DFT results

crystal; space group; observed; method; remark; result
V3Mo3Al2; R32; -; DFT-r2SCAN; -; bulk modulus B 202 GPa
CsEuAsS3; P21/c; band gap 2.0 eV; DFT-HSE06; -; theoretical band-gap energy 2.08 eV
YTa(PO4)2(SO4); Cc; -; DFT-r2SCAN; -; "4d orbital population per Y atom (occupied states) 1.1; band center ε_4d − E_VBM of occupied Y states -3.84 eV; 5d orbital population per Ta atom (occupied states) 2.4; band center ε_5d − E_VBM of occupied Ta states -5.11 eV; 3p orbital population per P atom (occupied states) 1.0; band center ε_3p − E_VBM of occupied P states -5.10 eV"
Mg2Mn(PO4)2; P21/c; -; r2SCAN+U; -; "unsigned quadrupole coupling constant (QCC) of Mn 30.1 MHz; highest Mn NQR frequency 8.66 MHz; V_zz(P) -1.25 ×10²¹ V/m²; asymmetry parameter of the electric field gradient at P 0.47"
Ti3Mn8Ga; Cm; -; DFT-r2SCAN; -; elastic modulus c46 0.3 GPa
TiTaB; Cmcm; -; DFT-r2SCAN; -; "average QTAIM atomic volume of Ti 9.5 Å³; average QTAIM atomic volume of Ta 19.1 Å³; average QTAIM atomic volume of B 10.8 Å³"
Ba3AlO4; Pnma; -; DFT-r2SCAN; -; "average Ba Bader charge 1.39 e; average Al Bader charge 2.52 e; average O Bader charge -1.60 e"
Sc2Mg; Cmcm; -; DFT-r2SCAN; -; "magnetisation μ_0M 0.17 T; spin polarisation P(E_F) -9 %"
CsEuBr3; Pnma; -; r2SCAN+U; -; average spin moment m_s per Eu site including the moments it induces 6.95 Bohr magnetons
KPbCoCl5; C2/c; -; r2SCAN+U+rVV10; -; electron effective mass m* 18.00 mₑ
MnCoP2; P21/m; -; DFT-r2SCAN; -; largest sphere-integrated spin magnetic moment 1.77 Bohr magnetons
Fe5Ni4; I4/mmm; -; DFT-r2SCAN; -; "ε_2 at 0.5 eV excluding the intraband (Drude) term 46; ε_2 at 0.75 eV excluding the intraband (Drude) term 31; ε_2 at 1 eV excluding the intraband (Drude) term 30; ε_2 at 1.25 eV excluding the intraband (Drude) term 30; ε_2 at 1.5 eV excluding the intraband (Drude) term 27; ε_2 at 2 eV excluding the intraband (Drude) term 21"
Ba2MgNpO6; Fm-3m; formation enthalpy -3096.9 kJ/mol, or -3.2097 eV/atom (298.15 K); DFT-r2SCAN; -; formation energy from the elements -3.23 eV/atom
K2NiVSe4; Fddd; -; r2SCAN+rVV10 shifted to the HSE06 gap; -; "a-axis refractive index at 589 nm 2.72; n (E ∥ b, λ = 589 nm) 2.51; refractive index along the c axis at 589 nm 2.55"
MoSb4O12; I4/mmm; -; r2SCAN+U; -; "4d orbital population per Mo atom (occupied states) 3.7; band center ε_4d − E_VBM of occupied Mo states -3.07 eV; 5s orbital population per Sb atom (occupied states) 0.7; band center ε_5s − E_VBM of occupied Sb states -8.31 eV; 5p orbital population per Sb atom (occupied states) 1.0; band center ε_5p − E_VBM of occupied Sb states -4.99 eV"
CrFeAs; F-43m; -; DFT-r2SCAN; metallic, and in good metals electrons carry most of the heat; "K/G 1.51; longitudinal sound velocity 4.59 km/s; transverse wave speed c_T 2.73 km/s; mean sound velocity v_m 3.02 km/s; Debye temperature θ_D 363 K; minimum lattice thermal conductivity 0.91 W m-1 K-1"
K3ThF8; Pm-3m; -; DFT-r2SCAN; -; atomic volume 18.1 Å³ per atom
LiTlPb2Br6; R3; -; DFT-r2SCAN; -; r²SCAN bandgap excluding SOC 3.10 eV
YNi3Pt2; P6/mmm; -; DFT-r2SCAN; -; "Ni-projected spin moment magnitude from a calculation with spin-orbit coupling 0.68 Bohr magnetons; Pt-projected spin moment magnitude from a calculation with spin-orbit coupling 0.16 Bohr magnetons; total spin moment (SOC included) 2.06 μB per formula unit"
Sr2Cu2Cl7; C2/m; -; r2SCAN+rVV10; -; magnetization M 0.09 μB per atom
Rb2MoO4; Pnma; Rb2MoO4 (C2/m): formation enthalpy -1493.7 kJ/mol, or -2.2116 eV/atom; DFT-r2SCAN; -; formation energy from the elements -2.27 eV/atom
monoclinic SiP2O7; P21/c; -; r2SCAN shifted to the HSE06 gap; -; "n(0) 1.59; high-frequency relative permittivity 2.54; index of refraction at 589 nm 1.60; optical anisotropy Δn in the long-wavelength limit 0.014; refractive-index anisotropy at 589 nm 0.014; Abbe no. 96"
Fe2CoAl8; C2/m; -; DFT-r2SCAN; -; N(E_F) 0.33 per eV per atom
EuPt4Hg; F-43m; -; DFT-r2SCAN; -; "average QTAIM atomic volume of Eu 16.5 Å³; average QTAIM atomic volume of Pt 18.6 Å³; average QTAIM atomic volume of Hg 20.3 Å³"
Tl2CrUCl8; P-1; -; r2SCAN+U+rVV10; -; "6s orbital population per Tl atom (occupied states) 2.0; band center ε_6s − E_VBM of occupied Tl states -3.92 eV; 6p orbital population per Tl atom (occupied states) 0.7; 3d orbital population per Cr atom (occupied states) 4.6; band center ε_3d − E_VBM of occupied Cr states -1.59 eV; 6d orbital population per U atom (occupied states) 2.1"
Tl3BiSc2Se6; C2/m; -; r2SCAN+rVV10; -; "unsigned quadrupole coupling constant (QCC) of Sc 1.05 MHz; highest Sc NQR frequency 0.221 MHz"
NaEuAsS4; Ama2; -; DFT-r2SCAN; -; "average Na Bader charge 0.87 e; average Eu Bader charge 1.59 e; average As Bader charge 1.14 e; average S Bader charge -0.90 e"
Cu2F3; Imm2; -; r2SCAN+U; -; "L* 33; a* 10; CIELAB b* 11; chroma C* 15"
ZrTaSb; I4/mmm; -; DFT-r2SCAN; -; "ε_2 at 3 eV excluding the intraband (Drude) term 12; ε_2 at 5 eV excluding the intraband (Drude) term 12"
Zr2PTe2; R-3m; -; r2SCAN+rVV10; -; "elastic modulus c11 133 GPa; elastic modulus c12 32.9 GPa; elastic modulus c13 17.1 GPa; elastic modulus c33 51.2 GPa; elastic modulus c44 18.9 GPa; elastic modulus c14 -6.8 GPa"
TaNb2Se2S4; P3m1; -; r2SCAN+rVV10; -; magnetization M 0.26 μB per atom
CoNiSb4; P2/m; -; DFT-r2SCAN; -; ⟨ε_2^inter⟩ (800–2500 nm) 20